Within r2SCAN, tetragonal FeCoNi2 (P4/mmm) (biaxial ε∥ = +1%, (001) plane) (remark: without LO-TO splitting) is found to have an ω_max(Γ) of 291 cm⁻¹.

monoclinic Ga3TeSe2 (Cm) (biaxial ε∥ = +0.5%, (001) plane) was studied in r2SCAN+D3(BJ) (remark: without LO-TO splitting), where its ω_max(Γ) equals 301 cm⁻¹.

Experiment gives SrO (Fm-3m) a highest zone-centre phonon of 224 cm⁻¹. Within PBEsol, hexagonal SrO (P63/mmc) (remark: without LO-TO splitting) is found to have an ω_max(Γ) of 470 cm⁻¹.

B2 NiMn (Pm-3m) was studied in LDA (remark: without LO-TO splitting), where its ω_max(Γ) equals 266 cm⁻¹.